* SiWO4 (Cmmm), (100) surface, 6.4 Å film: PBEsol (remark: doubtful: the gap is so narrow that the bands may be crossed or inverted) calculated minimum direct band gap 0.205 eV
* GeO2, (001) surface slab, film thickness ~7 Å: HSE06@PBE calculated minimum direct band gap 2.019 eV
* TlYS2 (11-20) (R-3m), 4.0 Å thin film: GLLB-SC calculated minimum direct band gap 4.868 eV
* YNbO4 (100) (P21), 15.3 Å thin film: PBEsol calculated minimum direct band gap 2.622 eV; vs experimental value: bulk YNbO4 (C2/c): band gap 4.1 eV
* rock salt SnTe (001) (Fm-3m), 12.6 Å thin film: PBE calculated minimum direct band gap 0.381 eV; vs experimental value: bulk SnTe (NaCl type, Fm-3m): band gap 0.18 eV (at L)
* BiSbSeTe2 (C2/m), nanosheet, 1-layer: HSE06@PBE calculated minimum direct band gap 1.409 eV
* rhombohedral CsGeBr3 (11-20), 16.0 Å thin film: PBE0@PBE calculated minimum direct band gap 3.456 eV
* alpha-GeSe (Pnma), sheet, 4 layers: LDA calculated minimum direct band gap 0.554 eV; vs experimental value: GeSe (Pnma): smallest direct gap 1.52 eV (nanostructure, 4 layers, diffuse reflectance)
* GaAlAsSb (11-20) (R3m), 8.3 Å thin film: PBE0@PBE calculated minimum direct band gap 2.350 eV
* Pb4SnS3Te2 (010) (I4mm), 6.2 Å thin film: r2SCAN calculated minimum direct band gap 0.816 eV
* NaSbTe2 (R-3m), (11-20) surface, 10.9 Å film: MS2 calculated minimum direct band gap 0.586 eV; vs experimental value: bulk NaSbTe2 (alloy, Fm-3m): band gap 0.47 eV
* PbCa2F6 (10-10) (P-3m1), 10.3 Å thin film: PBEsol calculated minimum direct band gap 4.682 eV
* SnO2 (0001) (P3121), 6.3 Å thin film: LDA calculated minimum direct band gap 1.572 eV; vs experimental value: bulk SnO2 (P42/mnm): band gap 3.5 eV (approximate)
* Ga2Te5 (100) (I4/m), 11.8 Å thin film: LDA calculated minimum direct band gap 1.071 eV; vs experimental value: Ga2Te5 (I4/m): smallest direct gap 1.36 eV (film, optical absorption corrected for scattering)
* cubic TiS2 (Fd-3m): HSE06 calculated minimum direct band gap 0.227 eV
* CsNaCl2 (11-20) (R-3m), 8.9 Å thin film: SCAN calculated minimum direct band gap 5.126 eV
* hexagonal Na3P (P63/mmc), (0001) surface, 8.8 Å film: HSE06@PBE (remark: doubtful: the k-mesh, or the interpolation on it, may be too coarse) calculated minimum direct band gap 1.106 eV
* ilmenite-type ZnGeO3 (11-20), 7.6 Å thin film: LDA calculated minimum direct band gap 1.663 eV
* BeZnO2 (11-20) (P3m1), 8.9 Å thin film: HSE06 calculated minimum direct band gap 4.079 eV
* CoP2 (010) (P21/c), 11.1 Å thin film: PBE (remark: doubtful: the gap is so narrow that the bands may be crossed or inverted) calculated minimum direct band gap 0.312 eV; vs experimental value: bulk CoP2 (P21/c): band gap 0.34 eV (powder, temperature dependence of resistivity)
* rock salt BaTe (110), 10.0 Å thin film: PBE calculated minimum direct band gap 1.824 eV
* InAlGa2P4 (010) (Cm), 9.9 Å thin film: HSE06@PBE calculated minimum direct band gap 2.433 eV
* Mg2Zn3Te5 (Imm2): HSE06@PBE calculated minimum direct band gap 2.479 eV
* ZrOSe (001) (P213), 11.6 Å thin film: PBEsol calculated minimum direct band gap 1.601 eV
* cubic K2SiF6 (Fm-3m), (110) surface, 11.4 Å film: PBE calculated minimum direct band gap 6.864 eV; vs experimental value: bulk K2SiF6 (Fm-3m): optical gap 9.6 eV (powder, 7.3 K, exciton peak in synchrotron VUV luminescence excitation spectrum)
* SnF2 (P41212), (001) surface, 6.4 Å film: PBE0@PBE calculated minimum direct band gap 5.001 eV
* rutile (TiO2), (101)-oriented surface, 9.9 Å thin film: PBEsol calculated minimum direct band gap 2.144 eV; vs experimental value: bulk TiO2 (rutile, P42/mnm): smallest direct gap 3.2 eV
* YCuTe2 (P3m1): GLLB-SC calculated minimum direct band gap 1.900 eV
* In2O3 (C2/c): LDA calculated minimum direct band gap 1.207 eV; vs experimental value: In2O3 (Ia-3): optical gap 3.7 eV (roughly, the onset of strong absorption, above a weak onset, at an unstated temperature)
* InI (Cmcm), (100) surface, 9.5 Å film: PBE0@PBE calculated minimum direct band gap 2.950 eV
* InGaS3 (R3c), (11-20) surface, 9.5 Å film: HSE06@PBE calculated minimum direct band gap 1.917 eV; vs experimental value: bulk InGaS3 (P61): band gap 2.73 eV (imaging spectroscopic ellipsometry)
* HfO2 (100) (C2/m), 6.3 Å thin film: r2SCAN calculated minimum direct band gap 3.718 eV; vs experimental value: bulk HfO2 (phase not stated): smallest direct gap 5.9 eV